When HgPbSe₂Te₂Zn₂ (Cm, #8) is calculated with PET-OMat-S (machine-learned potential) (remark: without LO-TO splitting), the maximum zone-center phonon frequency (no LO-TO splitting) is 198 cm⁻¹.
We ran PET-OMat-S (machine-learned potential) on LiTe₂Y (P3̄m1, #164) (remark: without LO-TO splitting) and found that its maximum zone-center phonon frequency (no LO-TO splitting) is 271 cm⁻¹.
We ran r2SCAN+D4 on Br₄HgLi₂ (I4̄2m, #121) (external pressure of 1 GPa) (remark: without LO-TO splitting) and found that its maximum zone-center phonon frequency (no LO-TO splitting) is 349 cm⁻¹.
We ran SevenNet-0 (machine-learned potential) on Fe3As2 (P-3m1) (on the lattice of Ru3As2) (remark: without LO-TO splitting) and found that its maximum zone-center phonon frequency (no LO-TO splitting) is 211 cm⁻¹.
We ran MACE-MPA-0 (machine-learned potential) on Co₆LuScTi₄ (I4/mmm, #139) (remark: without LO-TO splitting) and found that its maximum zone-center phonon frequency (no LO-TO splitting) is 279 cm⁻¹.
We ran HISS on CGaSc₂Zr (P4/mmm, #123) (at the lattice parameters of Sc₂TiGaC) (remark: without LO-TO splitting) and found that its maximum zone-center phonon frequency (no LO-TO splitting) is 820 cm⁻¹.
We ran HSE on PtS (P42/mmc) (-1.6% biaxial strain in the (110) plane) (remark: without LO-TO splitting) and found that its maximum zone-center phonon frequency (no LO-TO splitting) is 494 cm⁻¹.
When SrCaZnAs2 (Cmc21) (+1.6% biaxial strain in the (100) plane, other dimensions held) is calculated with GGA-PBEsol (remark: without LO-TO splitting), the maximum zone-center phonon frequency (no LO-TO splitting) is 246 cm⁻¹.
We ran r²SCAN on BGa₂P₃ (P3m1, #156) (remark: without LO-TO splitting) and found that its maximum zone-center phonon frequency (no LO-TO splitting) is 727 cm⁻¹.
When CdP2 (P-3m1) is calculated with rVV10 (remark: without LO-TO splitting), the maximum zone-center phonon frequency (no LO-TO splitting) is 508 cm⁻¹. In the lab, CdP2 (P43212) shows a highest zone-centre phonon of 465.7 cm⁻¹ (single crystal, infrared reflectance).
When MgCd3S3Se (P3m1) (at 4 GPa) is calculated with r²SCAN (remark: without LO-TO splitting), the maximum zone-center phonon frequency (no LO-TO splitting) is 347 cm⁻¹.
When Cd₄Mo (Im3̄m, #229) is calculated with HSE (remark: without LO-TO splitting), the maximum zone-center phonon frequency (no LO-TO splitting) is 205 cm⁻¹.
When Ni₃Sr₂ (Immm, #71) is calculated with PET-OMat-S (machine-learned potential) (remark: without LO-TO splitting), the maximum zone-center phonon frequency (no LO-TO splitting) is 223 cm⁻¹.
When LaPRh (I4₁md, #109) (uniaxial strain ∥ [110]: -0.8%) is calculated with r²SCAN (remark: without LO-TO splitting), the maximum zone-center phonon frequency (no LO-TO splitting) is 317 cm⁻¹.
We ran GGA-PBEsol on pyrite-type platinum diarsenide (remark: without LO-TO splitting) and found that its maximum zone-center phonon frequency (no LO-TO splitting) is 280 cm⁻¹.
When BaRuP (P4/nmm) is calculated with GGA-PBEsol (remark: without LO-TO splitting), the maximum zone-center phonon frequency (no LO-TO splitting) is 370 cm⁻¹.
We ran GGA-PBEsol on Nb₅Pd (Cmmm, #65) ((010) biaxial strain, ε = -2%) (remark: without LO-TO splitting) and found that its maximum zone-center phonon frequency (no LO-TO splitting) is 259 cm⁻¹.
We ran rVV10 on Sb₂SnTe₄ (R3̄m, #166) (remark: without LO-TO splitting) and found that its maximum zone-center phonon frequency (no LO-TO splitting) is 153 cm⁻¹. In experiments on it, the highest zone-centre phonon is 160.9 cm⁻¹ (Raman scattering).
When barium silicofluoride (BaSiF₆) (R3̄m, #166) (uniaxial strain ∥ [0001]: +3%) is calculated with PET-MAD-S 1.6 (machine-learned potential) (remark: without LO-TO splitting), the maximum zone-center phonon frequency (no LO-TO splitting) is 699 cm⁻¹.
We ran SevenNet-0 (machine-learned potential) on Mo₃Nb₃Pt₂ (R32, #155) (remark: without LO-TO splitting) and found that its maximum zone-center phonon frequency (no LO-TO splitting) is 226 cm⁻¹.
When CuRhTe₄ (P2/m, #10) (uniaxial strain ∥ [100]: +1.6%, transverse dimensions constant) is calculated with r²SCAN (remark: without LO-TO splitting), the maximum zone-center phonon frequency (no LO-TO splitting) is 227 cm⁻¹.
We ran PET-OMat-S (machine-learned potential) on Ca₂CoO₃ (P3̄m1, #164) (remark: without LO-TO splitting) and found that its maximum zone-center phonon frequency (no LO-TO splitting) is 511 cm⁻¹.
We ran r²SCAN on copper chromium diselenide (CuCrSe₂) (R3m, #160) (external pressure of 15 GPa) (remark: without LO-TO splitting) and found that its maximum zone-center phonon frequency (no LO-TO splitting) is 342 cm⁻¹.
When Ca₂GePSn₂ (P4mm, #99) is calculated with PET-MAD-S 1.6 (machine-learned potential) (remark: without LO-TO splitting), the maximum zone-center phonon frequency (no LO-TO splitting) is 334 cm⁻¹.
When alpha-lead(IV) oxide (Pbcn, #60) is calculated with GGA-PBEsol (remark: without LO-TO splitting), the maximum zone-center phonon frequency (no LO-TO splitting) is 597 cm⁻¹. As measured, PbO2 (P42/mnm) has a highest zone-centre phonon of 653 cm⁻¹ (Raman).
When CsFr₂H₃ (I4/mmm, #139) is calculated with PET-MAD-S 1.6 (machine-learned potential) (remark: without LO-TO splitting), the maximum zone-center phonon frequency (no LO-TO splitting) is 557 cm⁻¹.
When B2 MnPd ((110) biaxial strain, ε = -1%) is calculated with r²SCAN (remark: not the ground state; without LO-TO splitting), the maximum zone-center phonon frequency (no LO-TO splitting) is 218 cm⁻¹.
We ran r²SCAN on Cu₅Ti (Cmmm, #65) (at the lattice parameters of TiPt₅) (remark: without LO-TO splitting) and found that its maximum zone-center phonon frequency (no LO-TO splitting) is 175 cm⁻¹.
We ran HSE on AlH₃K₃Sb₃Sc₂ (R3, #146) (remark: without LO-TO splitting) and found that its maximum zone-center phonon frequency (no LO-TO splitting) is 1592 cm⁻¹.
We ran GGA-PBEsol on CdRh2Al (Fm-3m) (remark: without LO-TO splitting) and found that its maximum zone-center phonon frequency (no LO-TO splitting) is 254 cm⁻¹.
When Pd₅Ta (Cmmm, #65) (biaxially strained by +2.4% in the (010) plane, cell otherwise fixed) is calculated with HSE (remark: without LO-TO splitting), the maximum zone-center phonon frequency (no LO-TO splitting) is 198 cm⁻¹.
We ran DFT-LDA on H₆Mg₂Sr (P3̄1m, #162) ((112̄0) biaxial strain, ε = -1.5%) (remark: without LO-TO splitting) and found that its maximum zone-center phonon frequency (no LO-TO splitting) is 1369 cm⁻¹.